Simulation summary

formula, space group, theory, result, expt.
Ca₃Sn₂O₇, Cmc2₁, r²SCAN0, calculated least direct gap 5.91 eV; density 5.08 g/cm³; energy above competing phases 23 meV/atom, -
BaMnPF, P4/nmm, HSE06, calculated least direct gap 1.90 eV; calculated band gap with spin-orbit coupling 1.88 eV, -
CsGdMgTe₃, Cmcm, HSE06, calculated least direct gap 2.57 eV; calculated band gap with spin-orbit coupling 2.10 eV, -
Mg₄Ta₆O₁₉, I23, HSE06, calculated least direct gap 4.53 eV; calculated band gap with spin-orbit coupling 4.54 eV, -
HgAl2Te4, I-4, HSE06, calculated least direct gap 1.96 eV; calculated band gap with spin-orbit coupling 1.66 eV, -
AuSi7O16, C2, HSE06, calculated least direct gap 1.08 eV, -
ZnSnN₂, P3m1, HSE06+D3, calculated least direct gap 2.29 eV; calculated band gap with spin-orbit coupling 1.99 eV; density 7.47 g/cm³; energy above competing phases 110 meV/atom, -
Bi₃InS₆, R3m, HSE06, calculated least direct gap 1.34 eV; calculated band gap with spin-orbit coupling 0.71 eV, -
GeSe₂, Fdd2, r²SCAN, calculated least direct gap 1.99 eV, GeSe2 (P21/c): band gap 2.5 eV (crystalline)
TiGeTe4, Cmc21, r²SCAN+rVV10, calculated least direct gap 0.45 eV, -
Zr2TiO6, P42/mnm, HSE06, calculated least direct gap 4.29 eV, -
Ti₃SnO₈, P-42₁m, HSE06, calculated least direct gap 3.60 eV; calculated band gap with spin-orbit coupling 3.57 eV, -
Mg₂Al₂Po₅, P-3m1, HSE06, calculated least direct gap 0.28 eV, -
KCu₂NbSe₄, Ama2, HSE06, calculated least direct gap 2.29 eV, -
zinc-blende AgI, -, HSE06, calculated least direct gap 2.50 eV; calculated band gap with spin-orbit coupling 2.23 eV, band gap 2.8 eV (zincblende)
Cu4GeP8, I41/a, HSE06, calculated least direct gap 2.08 eV; calculated band gap with spin-orbit coupling 1.85 eV, -
YV₃O₉, C2/c, HSE06, calculated least direct gap 4.31 eV, -
Sr2NiH5, I4mm, HSE06, calculated least direct gap 0.94 eV; calculated band gap with spin-orbit coupling 0.94 eV, -
CaO₂, I4/mmm, HSE06, calculated least direct gap 5.05 eV; density 3.26 g/cm³; energy above competing phases 110 meV/atom, density 3.23 g/cm³
cubic Ca₂Sn, -, HSE06, calculated least direct gap 1.20 eV, "Ca2Sn (PbCl2 type, Pnma): band gap 0.9 eV"
ZnAlAsS, Pca21, HSE06, calculated least direct gap 2.91 eV; calculated band gap with spin-orbit coupling 2.84 eV; density 3.87 g/cm³; energy above competing phases 7 meV/atom, -
In₅As₃Se₃, Pmm2, HSE06, calculated least direct gap 0.86 eV; density 5.24 g/cm³; energy above competing phases 10 meV/atom, -
Cu₂Ga₂Te₃S, C2, HSE06, calculated least direct gap 1.45 eV; calculated band gap with spin-orbit coupling 1.30 eV; density 5.61 g/cm³; energy above competing phases 29 meV/atom, -
Al₂Te₂Se, Cc, HSE06, calculated least direct gap 2.98 eV; calculated band gap with spin-orbit coupling 2.77 eV, -
Bi3B5O12, Pnma, HSE06, calculated least direct gap 4.91 eV; calculated band gap with spin-orbit coupling 4.26 eV, -
WSeS, P-3m1, HSE06+D3, calculated least direct gap 2.29 eV; calculated band gap with spin-orbit coupling 1.06 eV; density 9.16 g/cm³; energy above competing phases 10 meV/atom, "WSeS (P3m1): optical gap 1.84 eV (film, 1 layer, photoluminescence band centre); WSeS (alloy, P63/mmc): optical gap 1.77 eV (1 layer, micro-photoluminescence peak)"
BaTi₄O₉, Pmmn, HSE06, calculated least direct gap 4.74 eV; density 4.53 g/cm³; energy above competing phases 8 meV/atom, density 4.55 g/cm³ (orthorhombic)
AgZnInSe₃, Cm, r²SCAN+rVV10, calculated least direct gap 0.39 eV, -
PbZrO₄, Pnc2, HSE06, calculated least direct gap 3.01 eV, -
Ba₃Sc₂O₆, I4/mmm, HSE06, calculated least direct gap 3.43 eV; calculated band gap with spin-orbit coupling 3.43 eV; density 5.41 g/cm³; energy above competing phases -12 meV/atom, -
Cu₂NiTeO₆, I2₁2₁2₁, r²SCAN+U, calculated least direct gap 1.74 eV; calculated band gap with spin-orbit coupling 1.71 eV, -
IrSb₆O₁₂, R-3, HSE06, calculated least direct gap 1.41 eV, -